{"formula": "pyrolusite (manganese dioxide)", "case": "-1.5% (100) biaxial strain", "xc": "DFT-PBEsol", "magnetic moment per atom [μB/atom]": 0.00}
{"formula": "MgZnO2", "sg": "R3m", "case": "-2.4% (0001) biaxial strain", "xc": "DFT-PBEsol", "perpendicular strain ε⊥ along the (0001) normal [%]": 1.824}
{"formula": "In2PSb", "sg": "P-4m2", "case": "strained +3.6% in shear between [100] and [001]", "xc": "DFT-PBEsol", "minimum optical phonon frequency ω_min at the Γ point (imaginary modes negative) [cm⁻¹]": 44.05}
{"formula": "Lu3CuS3Te2", "sg": "P-62m", "xc": "DFT (LDA)", "mean atomic volume [Å³/atom]": 33.9}
{"formula": "InGaAl2O6", "sg": "Cm", "case": "under uniaxial strain of -2% in the [100] direction", "xc": "DFT-PBE", "E(ε) − E(0) [meV/atom]": 0.811, "axial stress under uniaxial loading (tensile positive) [GPa]": -0.881}
{"formula": "ZrWSe2S2", "sg": "P3m1", "xc": "GFN1-xTB (tight binding)", "remark": "doubtful: it relaxed to a cell whose proportions differ from the given one's by over 8%", "elastic stiffness c33 [GPa]": 73.97, "elastic stiffness c44 [GPa]": 8.75}
{"formula": "BaLaCo2O6", "sg": "P4/mmm", "case": "FM state", "xc": "DFT-PBE", "calculated energy gap [eV]": 0.00}
{"formula": "Ag3Al5", "sg": "Amm2", "case": "+2.25% uniaxial strain along [001]", "xc": "DFT-PBEsol", "lattice constant a [Å]": 2.871, "b lattice parameter [Å]": 7.925, "lattice constant c [Å]": 11.49, "ρ_calc [g/cm³]": 5.822, "mean nearest-neighbour (NN) spacing [Å]": 2.785, "shortest Al–neighbor distance in the first coordination shell [Å]": 2.770}
{"formula": "ScB5N6", "sg": "P3m1", "case": "cell parameters taken from AlB5N6", "xc": "PBE+D3(BJ)", "remark": "doubtful", "D(E) averaged from about 0.4 eV below to about 0.4 eV above EF [states/eV per atom]": 0.102}
{"formula": "HfTa3Si4", "sg": "Pmmn", "xc": "PET-OMAD-S (machine-learned potential)", "mean atomic volume [Å³/atom]": 15.9}
{"formula": "MgFeO3", "sg": "R-3", "xc": "SevenNet-l3i5 (machine-learned potential)", "mean atomic volume [Å³/atom]": 10.4}
{"formula": "VCl2I2", "sg": "Cmmm", "xc": "rev-vdW-DF2", "largest local spin magnetic moment μ_spin [Bohr magnetons]": 1.117}
{"formula": "olivine ferric phosphate", "sg": "Pnma", "measured": "ordered moment = 4.15 μB (for Fe, at 2 K, by neutron diffraction, on a powder)", "xc": "DFT-r2SCAN", "remark": "not the ground state", "largest local spin magnetic moment μ_spin [Bohr magnetons]": 4.188}
{"formula": "InLiO", "sg": "P4/mmm", "case": "+1.5% biaxial strain in (001), no Poisson relaxation", "xc": "DFT-PBEsol", "minimum optical phonon frequency ω_min at the Γ point (imaginary modes negative) [cm⁻¹]": 73.86}
{"formula": "Sc6Mn6OsGa16", "sg": "Immm", "xc": "DFT-PBE", "magnetic moment per atom [μB/atom]": 0.34}
{"formula": "A15 Nb3Ga", "xc": "DFT-PBEsol", "D(E) averaged from about 0.2 eV below to about 0.2 eV above EF [states/eV per atom]": 1.497}